DFT results

Formula & Space group & Theory & Volume per atom [A^3/atom] & expt. \\
\hline
TiTaO4 & P-4m2 & CHGNet 0.3.0 (machine-learned potential) & 11 & - \\
rock-salt RbF & Fm-3m & SevenNet-0 (machine-learned potential) & 23 & volume 22.43 Å³/atom (diffraction) \\